Simulation summary

With HSE06+D3(BJ), we obtain for 2H-SnS2 (-4.5% biaxial strain in the (0001) plane, other dimensions held) a calculated energy band gap of 2.18 eV. As measured, SnS2 (P-3m1) has a band gap of 2.1 eV (n-type).

Calculations on VS2 (space group R-3m, #166) with HSE06+D3(BJ) yield a mean atomic volume of 17.1 A^3/atom.

Calculations on FeB-type HfSi (space group Pnma, #62) (+1% biaxial strain in the (100) plane) with MACE-MPA-0 (machine-learned potential) yield a mean atomic volume of 17.2 A^3/atom. When unstrained HfSi (Pnma) is measured, the volume is 16.97 Å³/atom (diffraction).

Calculations on CaTiPt2Ge (space group I-4m2, #119) with HISS yield a mean atomic volume of 18.8 A^3/atom.

With PBEsol, we obtain for CdHg3ZnSe5 (space group R3m, #160) a stiffness matrix element C44 of 14.24 GPa, a Hill-averaged Poisson ratio of 0.364, a longitudinal wave speed cL in a polycrystal of 3.231 km/s, an isotropic aggregate VS of 1.492 km/s and a Debye temperature (elastic) of 166.1 K.

With PBEsol, we obtain for CdPtSn2O6 (space group Cmmm, #65) (-0.75% uniaxial strain along [001]) an electronic density of states near the Fermi level (within about 0.2 eV) of 0.074 states/eV per atom, a strain energy per atom of 0.488 meV/atom and an axial stress under uniaxial loading (tensile positive) of -1.620 GPa.

Calculations on SnGeSeTe (space group R3m, #160) (at 0.5 GPa) with r²SCAN yield a lattice parameter along the a axis of 4.196 Å, a unit-cell edge length c of 21.86 Å, a crystallographic density Dx of 5.949 g cm⁻³, a nearest-neighbor distance averaged over all atoms of 2.825 Å, a distance from germanium to the closest atom in its first coordination shell of 2.830 Å and a longest Ge–X distance (X = first-shell neighbor) of 3.142 Å.

Calculations on HfThBr8 (space group I-4m2, #119) (on the lattice of HfThCl8) with r²SCAN yield a calculated Eg^dir of 2.978 eV.

With PBEsol+DMFT, we obtain for W2Ni (space group I4/mcm, #140) a largest persistent d-electron local moment in the paramagnet of 0.106 Bohr magnetons, a maximum equal-time d-shell moment of 1.095 Bohr magnetons and a quasiparticle mass enhancement factor m*/mb of 1.117.

Calculations on Mg2Rh2P (space group P4/mbm, #127) with PBEsol yield a mean atomic volume of 15.6 A^3/atom.

Calculations on rock-salt BaO (space group Fm-3m) (+0.8% uniaxial strain along [001]) with PBEsol (remark: without LO-TO splitting) yield a maximum zone-center phonon frequency (no LO-TO splitting) of 88 cm-1. Experiment gives unstrained BaO (Fm-3m) a highest zone-centre phonon of 146 cm⁻¹ (infrared TO mode).

Calculations on NaCuInGaTe4 (space group I-4, #82) (on the lattice of AgCuInGaTe4) with r²SCAN yield a nearest-neighbor distance averaged over all atoms of 2.636 Å and an avg. NN distance at the Na site (4 neighbors) of 2.883 Å.

With PBEsol, we obtain for V2Mo (space group P-3m1, #164) a room-temperature resistivity of 14.6 μΩ-cm.

With LDA (VWN), we obtain for ScNb2Mg (space group P4/mmm, #123) (remark: doubtful: the average over energy may be far from the value at the Fermi level itself, and can even change the other way) an electronic density of states near the Fermi level (within about 0.2 eV) of 1.130 states/eV per atom.

Calculations on Fr2AgSbBr2Cl4 (space group I4/mmm) with PBEsol yield a formation energy of -1.28 eV per atom.

With r²SCAN, we obtain for Mn8BC3 (space group P422) a crystallographic density Dx of 8.017 g cm⁻³, a nearest-neighbor distance averaged over all atoms of 2.072 Å, a lattice parameter along the a axis of 4.806 Å, a unit-cell edge length c of 4.362 Å, a mean bond length at the B site for 10-fold coordination of 2.125 Å and a mean bond length at the C site for 10-fold coordination of 2.100 Å.

Calculations on 1T-PdSe2 (at 4 GPa) with vdW-DF-C09 yield an electronic density of states near the Fermi level (within about 0.2 eV) of 0.425 states/eV per atom and a mean carrier speed at the Fermi energy of 5.991 10⁵ m/s.

With r²SCAN, we obtain for chalcopyrite MgSiAs2 a lattice parameter along the a axis of 5.911 Å, a unit-cell edge length c of 10.70 Å, a crystallographic density Dx of 3.593 g cm⁻³, a nearest-neighbor distance averaged over all atoms of 2.424 Å and a mean bond length at the Mg site for 4-fold coordination of 2.614 Å. When it is measured, a = 5.908, c = 10.6 Å.

Calculations on WCu2Al (space group P4/mmm, #123) with PET-OMAD-S (machine-learned potential) (remark: doubtful: it relaxed to a cell whose proportions differ from the given one's by over 8%) yield a formation energy of 0.07 eV per atom.

Calculations on Ag2O3 (space group Fdd2, #43) (-1.5% uniaxial strain along [001]) with SevenNet-l3i5+D3(BJ) (machine-learned potential) yield a strain energy per atom of 0.393 meV/atom and an axial stress under uniaxial loading (tensile positive) of -0.682 GPa.

Calculations on MgCdO2 (space group I-42d, #122) with PBEsol yield a formation energy of -1.85 eV per atom.

Calculations on Ba2CoO3 (space group Immm) with PBEsol yield a mean atomic volume of 16.1 A^3/atom.

With PBEsol, we obtain for Ga5NSb4 (space group Cm) a formation energy of -0.03 eV per atom.

Calculations on MgNb2O6 (space group C2/m, #12) with MACE-MPA-0 (machine-learned potential) yield an arithmetic mean of the Voigt and Reuss shear moduli of 43.17 GPa, a Young's modulus (Voigt–Reuss–Hill average) of 113.3 GPa, a Hill-averaged Poisson ratio of 0.313, a longitudinal wave speed cL in a polycrystal of 6.036 km/s, an isotropic aggregate VS of 3.151 km/s and a Debye temperature (elastic) of 446.5 K.

Calculations on CsNa2SbSeS3 (space group Cm, #8) with DD-PBE0 yield a calculated Eg^dir of 4.134 eV.

Calculations on Tl2ThSnS4 (space group P2/m, #10) with PBEsol yield a mean atomic volume of 27.0 A^3/atom.

Calculations on MgZn7Ge4 (space group P-43m, #215) with HSE06 yield a calculated energy band gap of 0.00 eV.

With PET-MAD-S 1.6 (machine-learned potential), we obtain for YHfAg (space group P21/m, #11) a frequency of the highest optical mode at Γ in the computed cell of 177.4 cm-1.

Calculations on CsLi2P (space group R-3m, #166) with r²SCAN yield a mean atomic volume of 25.5 A^3/atom.

With PET-OMAD-S (machine-learned potential), we obtain for YRuIr (space group Imma, #74) an arithmetic mean of the Voigt and Reuss shear moduli of 64.11 GPa, a Young's modulus (Voigt–Reuss–Hill average) of 172.5 GPa, a Hill-averaged Poisson ratio of 0.345, a longitudinal wave speed cL in a polycrystal of 4.712 km/s, an isotropic aggregate VS of 2.291 km/s and a Debye temperature (elastic) of 296.2 K.

Calculations on Al2CS (space group I-42d, #122) with PBEsol yield an electron band mass of 0.32 m₀.

With HSE06, we obtain for In2Al4P3Sb3 (space group P3m1) (-2% biaxial strain in the (11-20) plane) a calculated Eg^dir of 0.254 eV, a strain energy per atom of 9.074 meV/atom and an average in-plane normal stress (+ tensile, − compressive) of -2.778 GPa.